Calculated properties

compound, space group, system, method, remark, computed band gap [eV], experimental value
Ga₃PAs₂, Imm2, under +1.12% shear between [010] and [100], GLLB-SC, -, 1.6, -
Cd₅S₄Te, I4̄m2, -, vdW-DF-cx, -, 0.6, "CdS0.8Te0.2 (alloy, wurtzite, P63mc): optical gap = 2.0 eV (film, direct allowed transition, optical transmission)"
PbGe2Se3, P-3m1, -, r²SCAN, -, 0.2, -
NaCl-type LiBr, -, -, LDA, -, 4.9, band gap = 7.6 eV
Pb₂SSe, R3̄m, at p = 2 GPa, HSE06, -, 0.6, "PbS0.5Se0.5 (alloy, Fm-3m) at ambient pressure: band gap = 0.33 eV (300 K)"
SnGeSi₂O₈, C2, uniaxially strained by -0.8% along [100], HSE06@PBE, -, 5.3, -
NiSi, Pmmn, biaxially strained by +2.4% in the (010) plane, SCAN, -, 0.0, "unstrained NiSi (Pnma): band gap = 0 eV (metallic, no gap)"
2H-SiC, -, -, HSE06@PBE, -, 3.2, band gap = 3.2 eV (2H)
SnSi₅Ge₆, P4̄m2, -, GW (G0W0 from PBE), -, 0.7, -
RhIrO₄, Cmmm, biaxially strained by -1% in the (100) plane, PBE, -, 0.0, -
NaLaTi₂O₆, Amm2, -, r²SCAN, -, 2.4, -
InAlN₂, Pmn2₁, -, PBEsol, -, 1.1, "Al0.5In0.5N (alloy, wurtzite, P63mc): optical gap = 2.56 eV (film, sputtered on sapphire, degenerate n-type 10^20-10^21 cm-3, Burstein-Moss shifted)"
In2Ga2P3Sb, Amm2, -, LDA, -, 0.0, -
ZrSiO4, Cmmm, on the lattice of ZrGeO4, PBEsol, -, 1.3, unstrained ZrSiO4 (I41/amd): band gap = 7.1 eV (estimate from synchrotron-excited luminescence spectra)
V2Cl3Br3, -, "sheet, on the lattice of Ti2Cl3Br3", PBE, -, 0.0, -
Y₄MgZnSe₈, F4̄3m, at p = 0.5 GPa, PBE, -, 0.7, -
Y₅InN₆, P2/m, -, HSE06, -, 1.6, -
CdMnS₂, P3m1, -, PBEsol, not the ground state, 0.4, "Mn0.5Cd0.5S (alloy): optical gap = 2.24 eV (powder, direct-gap plot, (αhν)^2, diffuse reflectance Tauc plot)"
MgSnO₂, P4mm, -, LDA, -, 1.5, -
Mn3Cr3O8, R-3m, -, HSE06, not the ground state, 0.0, -
TiCo, Pm3̄m, at p = 8 GPa, RPBE, -, 0.0, "TiCo (Pm-3m) at ambient pressure: band gap = 0 eV (a metal, no gap)"
TaMoS₃Se, P3m1, biaxially strained by +3% in the (0001) plane, PW91, -, 0.0, -
GeSiC₂, P3m1, -, HSE06@PBE, -, 2.6, -
InGa4AlN6, P3m1, -, PBE0@PBE, -, 2.5, -